Computed values

Q: What does r2SCAN give for AgHf [P4/nmm] (treated as non-magnetic)?
A: The volume is 20 Å³ per atom.

Task: estimate the r2SCAN+U+rVV10 result for CrHg<sub>3</sub>Se<sub>2</sub>F<sub>6</sub> [P-3m1] (remark: the magnetic order is undecided).
Answer: largest atomic moment 1.63 μB, magnetisation 0.11 T and lead of parallel spins over the best other order 0.0 meV per magnetic atom

Q: What does HSEsol give for Cs2MgBr4 [Pnma]?
A: The theoretical band gap is 5.4 eV.

Task: estimate the PBE result for PtF<sub>3</sub> (platinum trifluoride) [R-3].
Answer: volume 15 Å³ per atom

Task: estimate the r2SCAN+rVV10 result for Tl<sub>3</sub>CsTe<sub>4</sub> [P4/mcc] (treated as non-magnetic).
Answer: shear modulus 12.5 GPa and Young's modulus 31.6 GPa

Task: estimate the r2SCAN result for KNbV2O8 [R-3] (no spin).
Answer: density 3.36 g/cm³ and cohesive energy 5.91 eV/atom

Task: estimate the r2SCAN+rVV10 result for GeSiH<sub>2</sub>Cl<sub>6</sub> [Cm].
Answer: magnetic moment 0.0 μB per atom

Task: estimate the HSE06 result for Si4BC4S [P3m1].
Answer: theoretical least direct gap 4.25 eV

Task: estimate the r2SCAN+U result for MnO(OH)2 [C2/m].
Answer: formation energy -1.4 eV per atom

Task: estimate the r2SCAN result for CoY [Pm-3m] (treated as non-magnetic).
Answer: formation energy 0.1 eV per atom

Task: estimate the r2SCAN+U result for Cr2O5 [I213].
Answer: largest atomic moment 0.84 μB, magnetisation 0.12 T, size of the spin polarisation at Fermi level 100 % and lead of parallel spins over the best other order 39 meV per magnetic atom

In experiments on HfSrF6 (P21/c), the volume is 15.94 Å³/atom (293 K, diffraction).
Q: What does PBE give for HfSrF<sub>6</sub> [Cmme]?
A: The volume is 14 Å³ per atom.